DFT results

We ran GGA-PBE on SnGe$_5$Se$_6$ in Pm (under biaxial strain of +0.5% in the (001) plane) and found that its calculated smallest direct gap is 0.177 eV.
We ran GGA-PBEsol on stannite Cu2CdSiTe4 in I-42m (at 2 GPa) and found that its calculated smallest direct gap is 0.493 eV.
When ordered Ta$_{1.5}$Nb$_{1.5}$Br$_8$ in Cm is calculated with LDA (remark: doubtful: the gap is so narrow that the bands may be crossed or inverted), the calculated smallest direct gap is 0.051 eV.
Experimentally, YTaO4 (C2/c) has a band gap of 5.0 eV (transmittance). We ran PBE0@PBE on M-YTaO$_4$ in C2/c and found that its calculated smallest direct gap is 6.861 eV.